K2NbBiO6 [Fm-3m] by PBE → formation energy per atom -1.79 eV/atom
CdMnSe2 [#160] by PET-OMat-S (machine-learned potential) → formation energy per atom -0.51 eV/atom
L12 Pt3Sn [Pm-3m] by revPBE → formation energy per atom -0.37 eV/atom [lab value: formation enthalpy -200.8 kJ/mol (298 K, direct calorimetry)]
CdHg4Se5 [I-4m2] by PBE+D3(BJ) (remark: doubtful: it includes the strain energy of another functional's geometry) → formation energy per atom -0.23 eV/atom